InAgS [Cmme] by PBE => atomic volume 32.0 Å3/atom
SiC [P3m1] by LDA => atomic volume 10.5 Å3/atom; vs experiment: SiC (24-layer polytype, R3m): volume 10.37 Å³/atom (diffraction)
Cr$_{4}$AlSnC$_{2}$ [P-6m2, #187], (0001)-plane biaxial strain: -1.2% by PET-OMat-S (machine-learned potential) => atomic volume 11.9 Å3/atom
rock-salt TiC [Fm-3m], at 8 GPa by PET-OMat-S (machine-learned potential) => atomic volume 9.9 Å3/atom; vs experiment: TiC (Fm-3m) at ambient pressure: volume 10.13 Å³/atom (diffraction)
MgO (magnesia), -1.5% axial strain in the [110] direction by rigid-ion Morse (force field) => atomic volume 9.5 Å3/atom; vs experiment: unstrained MgO (Fm-3m): volume 9.35 Å³/atom (300 K, diffraction)
Ir$_{4}$GeSi [P-6m2, #187] by PET-OMat-S (machine-learned potential) => atomic volume 14.4 Å3/atom
Ca$_{8}$ZnCuO$_{10}$ [R-3m, #166] by MACE-MPA-0 (machine-learned potential) => atomic volume 13.3 Å3/atom
CsB$_{2}$VO$_{6}$ [Pmn2$_{1}$, #31] by PBE+U => atomic volume 15.7 Å3/atom
CsCl-type MgAu by PBE => atomic volume 18.3 Å3/atom; vs experiment: volume 17.48 Å³/atom (diffraction)
CsCl-type CoSi [Pm-3m] by PBE => atomic volume 10.8 Å3/atom
cubic perovskite lanthanum aluminum oxide, -1.5% axial strain in the [111] direction by SevenNet-l3i5 (machine-learned potential) => atomic volume 11.0 Å3/atom; vs experiment: unstrained LaAlO3 (Pm-3m): volume 11.08 Å³/atom (diffraction)
fcc titanium by LAK => atomic volume 18.2 Å3/atom; vs experiment: Ti (P63/mmc): volume 17.66 Å³/atom (diffraction)
AlBNP [P-6m2] by PET-MAD-S 1.6+D3(BJ) (machine-learned potential) => atomic volume 14.8 Å3/atom
rutile tungsten dioxide by PBE => atomic volume 11.3 Å3/atom; vs experiment: WO2 (P21/c): volume 11.09 Å³/atom (diffraction)
Zr$_{2}$Al [I4/mcm, #140] by PET-OMat-S (machine-learned potential) => atomic volume 21.0 Å3/atom
KSn$_{2}$PCl$_{6}$ [P4/mmm, #123] by PBE => atomic volume 32.8 Å3/atom
tetragonal barium titanium oxide [P4mm, #99], +1% axial strain in the [001] direction by PBE => atomic volume 13.4 Å3/atom; vs experiment: unstrained BaTiO3 (P4mm): volume 12.86 Å³/atom (diffraction)
NiPdSi2 [Pmn21] by PBE => atomic volume 13.7 Å3/atom
GeSc$_{2}$Se$_{2}$Te$_{2}$ [I-4m2, #119], +2.25% axial strain in the [100] direction by PET-OMAD-S (machine-learned potential) => atomic volume 26.0 Å3/atom
TiO2 [Fd-3m] by GFN1-xTB (tight binding) => atomic volume 21.2 Å3/atom; vs experiment: TiO2 (P42/mnm): volume 10.39 Å³/atom (diffraction)
Ge$_{2}$ZrTiO$_{6}$ [Amm2, #38] by PBE => atomic volume 13.8 Å3/atom
Pb$_{5}$S$_{2}$Se$_{2}$Te [I4mm, #107], I4mm site ordering, fraction of unlike pairs = 20% by PBEsol => atomic volume 28.6 Å3/atom
SnS (tin(II) sulfide) [P-6m2, #187] by PBEsol => atomic volume 23.3 Å3/atom; vs experiment: SnS (Pnma): volume 24.54 Å³/atom (diffraction)
HfZrO4 [Pc], +2.25% uniaxial strain along [001] by PET-OMat-S (machine-learned potential) => atomic volume 12.0 Å3/atom
GeSSe [Cc, #9] by PET-OMAD-S (machine-learned potential) => atomic volume 25.1 Å3/atom
vacancy-ordered double perovskite cesium hexaiodostannate(IV), (001)-plane biaxial strain: -0.75% by PBEsol => atomic volume 42.6 Å3/atom; vs experiment: unstrained Cs2SnI6 (Fm-3m): volume 43.67 Å³/atom (293 K, diffraction)
Sn$_{3}$Si$_{5}$ [Cmm2, #35] by PET-OMat-S (machine-learned potential) => atomic volume 25.7 Å3/atom
La$_{2}$Sc$_{2}$SnSi [I4mm, #107] by PBEsol => atomic volume 26.3 Å3/atom
MgSnO$_{2}$ [P4mm, #99] by PBE+D3(BJ) => atomic volume 17.0 Å3/atom
MoRuN2 [P3m1], at 10 GPa by PBEsol => atomic volume 9.6 Å3/atom
In2O3 [C2/m], -1% biaxial strain in the (100) plane by PBEsol => atomic volume 13.1 Å3/atom; vs experiment: unstrained In2O3 (R-3c): volume 12.61 Å³/atom (diffraction)
NiAgAl3 [P3m1] by LDA => atomic volume 14.9 Å3/atom